LDA gives heazlewoodite (Ni<sub>3</sub>S<sub>2</sub>) a net magnetic moment of 0.00 μB per atom.
B3LYP predicts that C14 HfMn2 (space group P63/mmc) has a lattice constant a of 5.329 Å and a lattice constant c of 8.577 Å. As measured, it has a = 4.995, c = 8.213 Å (MgZn2 type, X-ray powder diffraction).
HSE06 gives zinc-blende CdTe (space group F-43m, No. 216) a calculated least direct gap of 1.48 eV. Experimentally, it has a band gap of 1.44 eV (298 K).
PBE0 predicts that EuCdGeSe<sub>4</sub> (space group Ama2, No. 40) (remark: in its own antiferromagnetic order) has a net magnetic moment of 0.00 μB per atom.
rev-vdW-DF2 predicts that alpha-Li<sub>2</sub>O has a lattice constant a of 4.604 Å. In the lab, it shows a = 4.611 Å (anti-fluorite, 298 K).
PBEsol predicts that BaMgF4 (space group Cmc21) has an isotropic shear modulus of 31.2 GPa, an isotropic Young's modulus of 79.9 GPa, an isotropic Poisson's ratio of 0.282, an elastic constant C11 of 142 GPa, an elastic constant C12 of 36.7 GPa and an elastic constant C13 of 66.4 GPa. Measurements on BaMgF4 (Cmc21) find a shear modulus of 33.18 GPa (orthorhombic, 293 K, Hill average of single-crystal constants, ultrasonic pulse) and a Poisson's ratio of 0.269 (orthorhombic, 293 K, Hill average of single-crystal constants, ultrasonic pulse).
revPBE+D3 predicts that RbCuZrS3 (space group Cmcm) has a lattice constant a of 3.697 Å, a lattice constant b of 14.507 Å and a lattice constant c of 9.686 Å. In experiments on it, a = 3.76 Å (single crystal, 293 K, single-crystal X-ray diffraction, on the paper's own axes).
AM05 gives chalcostibite CuSbS<sub>2</sub> a lattice constant a of 6.025 Å, a lattice constant b of 3.774 Å and a lattice constant c of 14.163 Å. In the lab, CuSbS2 (Pnma) shows a = 6.016, b = 3.797, c = 14.499 Å (powder XRD, on the paper's own axes).
optB86b-vdW gives Nb3Se5Cl7 (space group P21/m) a volume of 24.7 Å³ per atom. In experiments on Nb3Se5Cl7 (P21/m), the volume is 24.81 Å³/atom (diffraction).
LDA gives Eu3S4 (space group I-43d) a formation energy of -2.14 eV per atom.
vdW-DF-cx predicts that δ-TiH2 (space group Fm-3m) has a volume of 7.0 Å³ per atom. As measured, TiH2 (Fm-3m) has a volume of 7.42 Å³/atom (diffraction).
AM05 predicts that NaClO<sub>3</sub> (space group P2<sub>1</sub>3, No. 198) has a calculated band gap of 5.72 eV.
B3LYP predicts that ThOS (space group P4/nmm) (on the r2SCAN structure) has a calculated band gap of 2.61 eV. As measured, it has a band gap of 2.22 eV (single crystal, single-crystal optical absorption).
r2SCAN+D4 gives CuSe3Br (space group Pmna) a lattice constant a of 14.349 Å, a lattice constant b of 4.653 Å and a lattice constant c of 7.583 Å. In experiments on CuSe3Br (Pmna), a = 14.363, b = 4.488, c = 7.696 Å (diffraction, on the paper's own axes).
PBE gives B1 SrSe an electronic permittivity of 5.17. Measurements on it find an electronic permittivity of 4.9 (rock-salt).
r2SCAN gives tetragonal TlSe (space group I4/mcm) a lattice constant a of 8.147 Å and a lattice constant c of 7.083 Å. In the lab, TlSe (I4/mcm) shows a = 8.02, c = 7 Å (tetragonal, single crystal, X-ray diffraction).
AM05 predicts that KV4O10 (space group Cmcm) has a spin moment of V of 0.00 μB.
r2SCAN predicts that PrNi<sub>5</sub> (space group P6/mmm, No. 191) has a volume of 13.9 Å³ per atom. When it is measured, the volume is 14.12 Å³/atom (diffraction).
rev-vdW-DF2 gives EuGa<sub>2</sub>Se<sub>4</sub> (space group Fddd, No. 70) a lattice constant a of 12.852 Å, a lattice constant b of 21.206 Å and a lattice constant c of 21.374 Å. Experimentally, it has a = 12.736, b = 21.336, c = 21.579 Å (diffraction, on the paper's own axes).
r2SCAN gives Zn<sub>2</sub>Mo<sub>3</sub>O<sub>8</sub> (space group P6<sub>3</sub>mc, No. 186) a cohesive energy of 5.25 eV per atom.
revPBE predicts that Ca<sub>2</sub>Ge (space group Pnma, No. 62) has a volume of 29.1 Å³ per atom. In experiments on Ca2Ge (P63mc), the volume is 31.39 Å³/atom (diffraction).
optB88-vdW gives chalcopyrite CdSnP<sub>2</sub> a lattice constant a of 5.970 Å and a lattice constant c of 11.704 Å. Measurements on it find a = 5.9, c = 11.52 Å.
PBEsol gives BaNd2CuO5 (space group P4/mbm) (remark: of the electrons alone, at long wavelengths) a refractive index of 2.40 and a birefringence of 0.134.
rev-vdW-DF2 gives ilmenite FeTiO<sub>3</sub> a volume of 10.3 Å³ per atom. As measured, it has a volume of 10.53 Å³/atom (diffraction).